DFT results

## Al4AsP2Sb in Cm, no. 8
PET-OMat-S (machine-learned potential) results
bulk modulus K: 68 GPa

## ordered In0.5Ga0.5Se in R3m, no. 160
LDA results
bulk modulus K: 30 GPa

## Al3GaPAs2Sb in Cm, no. 8
PBE results
bulk modulus K: 63 GPa

## rock-salt PbTe
r2SCAN results
bulk modulus K: 43 GPa
experiment: bulk modulus 42.6 GPa (single crystal, 200 K, from single-crystal elastic constants)

## Hf2CN in P4/mmm, no. 123
PET-MAD-S 1.6 (machine-learned potential) results
bulk modulus K: 224 GPa

## ordered NiGe0.5Si0.5 in Pmn2_1, no. 31
PBEsol results
bulk modulus K: 168 GPa

## CaMg5Te6 in Cm, no. 8
PET-OMat-S+D3(BJ) (machine-learned potential) results
bulk modulus K: 35 GPa

## WMoSTeSe2 in Pm, no. 6
PET-OMAD-S+D3(BJ) (machine-learned potential) results
bulk modulus K: 69 GPa

## Mg10CdPb in P-62m, no. 189
MACE-MPA-0 (machine-learned potential) results
bulk modulus K: 37 GPa

## zinc-blende CdO
PBEsol results
bulk modulus K: 105 GPa
experiment: CdO (Fm-3m): bulk modulus 147 GPa (powder, high-pressure X-ray diffraction)

## ordered HgS0.5Se0.5 in Pmn2_1, no. 31
Stillinger-Weber (force field) results
bulk modulus K: 59 GPa

## ordered Hg0.8Zn0.2Se in R3m, no. 160
PET-OMat-S (machine-learned potential) results
bulk modulus K: 43 GPa

## In2GaAl2As5 in R3m
PET-OMAD-S+D3(BJ) (machine-learned potential) results
bulk modulus K: 65 GPa

## Fe3InC in Pm-3m, no. 221
PBEsol results
bulk modulus K: 230 GPa

## B6N3AsP2 in P31m, no. 157
GFN1-xTB (tight binding) results
bulk modulus K: 211 GPa

## ZnGeAsP in I2_12_12_1, no. 24
PBEsol results
bulk modulus K: 76 GPa

## HfTi2Nb2C2N3 in Imm2, no. 44
PET-OMat-S (machine-learned potential) results
bulk modulus K: 266 GPa

## Li4H3ZnN3 in Imm2, no. 44
PBE results
bulk modulus K: 56 GPa

## LaSiGeTaO8 in I-4m2, no. 119
r2SCAN+D3(BJ)-ATM results
bulk modulus K: 202 GPa

## CsGeBrCl2 in Cm, no. 8
PET-OMat-S (machine-learned potential) results
bulk modulus K: 9 GPa

## HfSnS2Se2 in P2/m, no. 10
PET-OMAD-S+D3(BJ) (machine-learned potential) results
bulk modulus K: 43 GPa

## Ta6C2N in P312, no. 149
PBEsol results
bulk modulus K: 292 GPa

## ordered WGe0.5Si1.5 in Amm2, no. 38
PET-OMAD-S (machine-learned potential) results
bulk modulus K: 208 GPa

## FeSeS in Pmn2_1, no. 31
MACE-MPA-0 (machine-learned potential) results
bulk modulus K: 137 GPa